Simulation summary

| compound | symmetry | case | functional | remark | result | measured |
|---|---|---|---|---|---|---|
| In<sub>2</sub>AlN<sub>3</sub> | P3m1 | - | GGA-PBEsol | - | lattice constant a 3.393 Å; lattice constant c 16.59 Å | - |
| Cd<sub>3</sub>STe<sub>2</sub> | P31m | - | Stillinger-Weber (force field) | - | volume 31 Å³/atom | - |
| ordered FeGe<sub>0.5</sub>Si<sub>0.5</sub> | P-6m2 | - | WC | - | density of states within about 0.4 eV of the Fermi level 0.795 states/eV per atom; spin polarisation near the Fermi level -57.73 %; largest spin moment on one atom 1.181 μB | - |
| NiAs-type palladium antimonide | - | - | SevenNet-0 (machine-learned potential) | - | volume 21 Å³/atom | volume = 20.10 Å³/atom (diffraction) |
| wurtzite AlSb | P63mc | (10-10) surface, 15.2 Å film | GGA-PBE | - | theoretical smallest direct gap 1.099 eV | bulk AlSb (phase not stated): smallest direct gap = 2.3 eV (298 K, at zone centre) |
| Cd2Sn2As3P | C2 | - | PET-OMAD-S (machine-learned potential) | - | transverse speed of sound in a polycrystal 2.157 km/s; elastic Debye temperature 238.5 K | - |
| tungsten dinitride (WN<sub>2</sub>) | P-6m2 | (11-20) slab, slab thickness = 4.3 Å | DFT-LDA | - | work function 4.1 eV | - |
| TiTaSi<sub>4</sub> | C2/m | (100) slab, slab thickness = 20.4 Å | DFT-LDA | - | density of states within about 0.2 eV of the Fermi level 0.535 states/eV per atom | - |
| TaGe<sub>2</sub>Sb | R3m | (11-20) slab, slab thickness = 5.5 Å | PW91 | doubtful: it includes the strain energy of another functional's geometry | surface energy 0.6 J/m2 | - |
| cadmium metasilicate (CdSiO<sub>3</sub>) | R32 | Li on the Cd site (Li<sub>Cd</sub>), on 1 of 8 sublattice sites | AM05 | doubtful: it includes the strain energy of another functional's geometry | substitution energy -1.4 eV | - |
| MoSSe | Cm | ultrathin sheet, 4L | r2SCAN+D3(BJ) | doubtful | ionization energy 5.3 eV | - |
| ordered Ga<sub>0.25</sub>Al<sub>0.75</sub>Sb<sub>0.75</sub>As<sub>0.25</sub> | Amm2 | - | r²SCAN | - | energy of formation -0.3 eV/atom | - |